First-principles data

| Formula | Symmetry | Case | Method | Result | expt. |
|---|---|---|---|---|---|
| nantokite (CuCl) | - | [001] axis strained uniaxially by +1% | DFT-HSE06 | calculated Eg 2.44 eV | unstrained CuCl (F-43m): band gap 3.4 eV (0 K) |
| LiMnAs | P4/nmm | +1% biaxial strain in (001), no Poisson relaxation | DFT-PBE | maximum site-projected spin moment 3.978 Bohr magnetons | LiMnAs (P4/nmm): ordered moment 3.72 μB (for Mn, at 1.6 K, by neutron diffraction, on a powder) |
| Sc2In3AlN6 | Pm | - | SevenNet-l3i5 (machine-learned potential) | E_f -0.63 eV/atom | - |
| ZrSiGe2O8 | P-1 | - | DFT-PBE | E_f -2.21 eV/atom | - |